As measured, V2O5 (Pmmn) has an optical gap of 2.35 eV (layered bulk V2O5, optical measurement from earlier literature). At the TASK level, alpha-V2O5 (Pmmn) shows a calculated widest DOS gap near the Fermi level EF of 2.554 eV and a calculated gap between the highest occupied and lowest unoccupied levels of 2.554 eV.
At the HSE level, neutral antisite sodium on the aluminum sublattice in NaAlPb2O6 (R3) (40-atom cell) (remark: doubtful) shows a calculated widest DOS gap near the Fermi level EF of 1.623 eV.
At the HSE level, an antimony dopant on a silicon site (next to 6 Si) in ordered Ge0.125Si0.875 (R-3m) (1 in 28) (remark: doubtful: it includes the strain energy of another functional's geometry) shows a substitutional energy of 0.14 eV.
According to HSE, a lutetium dopant on a lanthanum site in La2Au3GaAl4 (C222) (1 in 6) (remark: doubtful: it includes the strain energy of another functional's geometry) has a substitutional energy of 0.89 eV.
At the rVV10 level, Sb substituting for Se (next to 3 Zr) in ZrPtSe2Te2 (P3m1) (1 in 8) shows a substitutional energy of 1.71 eV.
At the PET-OMat-S (machine-learned potential) level, Sc2ZrNiAu2Al3 (Amm2) shows a wavenumber of the lowest-lying optical phonon at the Brillouin zone centre (negative if imaginary) of 90.63 cm⁻¹.
At the PET-OMAD-S (machine-learned potential) level, Ag3RhPt5 (Fmm2) shows a GH of 61.99 GPa, an E_VRH of 168.8 GPa, a highest phonon frequency at q = 0 for the cell used in the calculation of 194.0 cm⁻¹, an alloy formation enthalpy from the I4/mmm parent compounds Rh4Pt5 and Ag4Pt5 of 48.89 meV/atom, a polycrystalline Poisson's ratio ν (Hill average) of 0.361 and a longitudinal acoustic velocity (polycrystalline average) of 4.106 km s⁻¹.
In the lab, Ca3N2 (α, anti-bixbyite, Ia-3) shows a band gap of 1.55 eV. According to sX-LDA, Ca3N2 (R-3c) has a calculated VBM–CBM gap of 1.23 eV.